{"compound": "Ga₂AsP(010) surface", "space_group": "Cm", "system": "11.7 Å slab", "method": "HSE06@PBE", "electron affinity [eV]": 3.7}
{"compound": "Ge₃Si(11-20) surface", "space_group": "P3m1", "system": "H-terminated 7.9 Å slab", "method": "DFT (LDA)", "calculated energy gap [eV]": 1.4}
{"compound": "FeSi", "system": "(001) film, about 9 Å thick, with Ru for the outermost Fe", "method": "r2SCAN+rVV10", "mean density of states in a window of roughly ±0.2 eV centred on E_F [states/eV per atom]": 0.624, "spin polarization around the Fermi energy [%]": -51.35, "max. atomic spin moment m_s [μB]": 1.623}
{"compound": "rutile HfO2", "space_group": "P42/mnm", "system": "(001) surface, 9.6 Å film", "method": "DFT-PBEsol", "electron affinity [eV]": 2.1, "measured": "HfO2 (phase not stated): electron affinity = 2.7 eV"}
{"compound": "scandium aluminate perovskite", "system": "hafnium incorporated on the scandium sublattice (HfSc), 25% Hf doping", "method": "DFT-r2SCAN", "calculated widest band gap in the vicinity of the Fermi level [eV]": 5.043, "calculated energy gap between occupied and unoccupied states [eV]": 0.000}
{"compound": "Mo₂S₃Te", "system": "two-dimensional (2D) nanosheet", "method": "DFT-r2SCAN", "remark": "doubtful", "ionization energy [eV]": 6.2}
{"compound": "silver(I) oxide", "space_group": "Cmme", "system": "at a (110) biaxial strain of +1.6%", "method": "DFT-r2SCAN", "calculated widest band gap in the vicinity of the Fermi level [eV]": 0.219, "calculated energy gap between occupied and unoccupied states [eV]": 0.219, "measured": "unstrained Ag2O (Pn-3m): band gap = 1.34 eV (powder, UV-Vis diffuse reflectance)"}
{"compound": "M-type lutetium tantalate(010) surface", "space_group": "C2/c", "system": "10.9 Å slab", "method": "DFT-PBE", "electron affinity [eV]": 3.5}
{"compound": "α-zirconium monosilicide(010) surface", "system": "5.7 Å slab", "method": "DFT-r2SCAN", "remark": "doubtful: it includes the strain energy of another functional's geometry", "surface energy σ [J m⁻²]": 1.8}
{"compound": "ZrLa₂BaO₆(001) surface", "space_group": "P2₁/c", "system": "12.0 Å slab", "method": "DFT-PBEsol", "electron affinity [eV]": 1.6}
{"compound": "Heusler FeCo₂Si(110) surface", "system": "6.0 Å slab", "method": "DFT (LDA)", "work function Φ [eV]": 4.8}
{"compound": "antimony triselenide", "space_group": "Pnma", "system": "two-dimensional (2D) nanosheet, 2L", "method": "HSE03", "calculated min. direct gap [eV]": 1.220, "measured": "bulk Sb2Se3 (orthorhombic, Pnma): smallest direct gap = 1.17 eV (298 K)"}
{"compound": "SnSi₃Ge₄", "space_group": "P3m1", "method": "DFT-PBE", "cell length a [Å]": 4.058, "c-axis length [Å]": 13.38}
{"compound": "rock-salt lead telluride", "system": "neutral vacancy on the lead sublattice (VPb), 32-atom simulation cell", "method": "WC", "max. atomic spin moment m_s [μB]": 0.000}
{"compound": "PtSnS₄", "space_group": "P2/m", "system": "two-dimensional (2D) nanosheet, 1L nanosheet", "method": "rev-vdW-DF2", "cleavage energy [J m⁻²]": 0.4}
{"compound": "In₄Au(001) surface", "space_group": "Ccce", "system": "12.8 Å slab", "method": "DFT-PBE", "mean density of states in a window of roughly ±0.2 eV centred on E_F [states/eV per atom]": 0.455}
{"compound": "SnGe", "space_group": "R-3m", "system": "(0001) surface, 21.2 Å film, hydrogen-capped", "method": "DFT (LDA)", "remark": "doubtful: it includes the strain energy of another functional's geometry", "surface energy referenced to the bulk and molecular H₂ [J m⁻²]": 0.415}
{"compound": "Cs2RbTaO8", "space_group": "I-42m", "system": "N substituting for O (7-fold site), 1 in 16", "method": "DFT-PBE", "cell spin magnetic moment [μB]": 1, "max. atomic spin moment m_s [μB]": 0.743}
{"compound": "KRbH₂", "space_group": "R-3m", "system": "neutral vacancy on the rubidium sublattice (VRb), 28-atom simulation cell", "method": "DFT (LDA)", "cell spin magnetic moment [μB]": 0.989, "max. atomic spin moment m_s [μB]": 0.040}
{"compound": "Au₂MgSiS₄", "space_group": "Pmn2₁", "system": "two-dimensional (2D) nanosheet, 2L", "method": "HSE06@PBE", "remark": "doubtful: the step to a band edge, which was taken from another method's bands, may not hold here", "calculated min. direct gap [eV]": 2.671}
{"compound": "potassium tetrafluoroaluminate", "space_group": "I-4m2", "method": "PBE+D3(BJ)", "V/N [Å³ per atom]": 15, "measured": "KAlF4 (P4/mbm): volume = 13.06 Å³/atom (diffraction)"}
{"compound": "ZnLi₂OSe", "space_group": "P4/mmm", "system": "neutral zinc on the lithium site (ZnLi), 40-atom supercell, referenced to the pure elements", "method": "DFT-PBE", "formation enthalpy [eV]": 2.0}
{"compound": "LiOH", "space_group": "P4/nmm", "system": "Pb substituting for Li, under -1% of biaxial strain in the (001) plane, 1 in 8", "method": "PBE+D3(BJ)", "max. atomic spin moment m_s [μB]": 0.195}
{"compound": "Zn₅CdS₄Te₂", "space_group": "Cm", "method": "MACE-MPA-0+D3(BJ) (machine-learned potential)", "V/N [Å³ per atom]": 23}